Calculated properties

- VSO3 in Pnma: DFT-PBE volume 11.3 Å³ per atom
- PbP2O6 in P-1: r²SCAN+rVV10 volume 13.9 Å³ per atom; vs experiment: PbP2O6 (P21/c): volume = 13.91 Å³/atom (diffraction)
- orthorhombic calcium hafnate in Pnma: r²SCAN+rVV10 volume 12.6 Å³ per atom
- MnTaBr6 in Pnnm: r²SCAN+U+rVV10 volume 29.3 Å³ per atom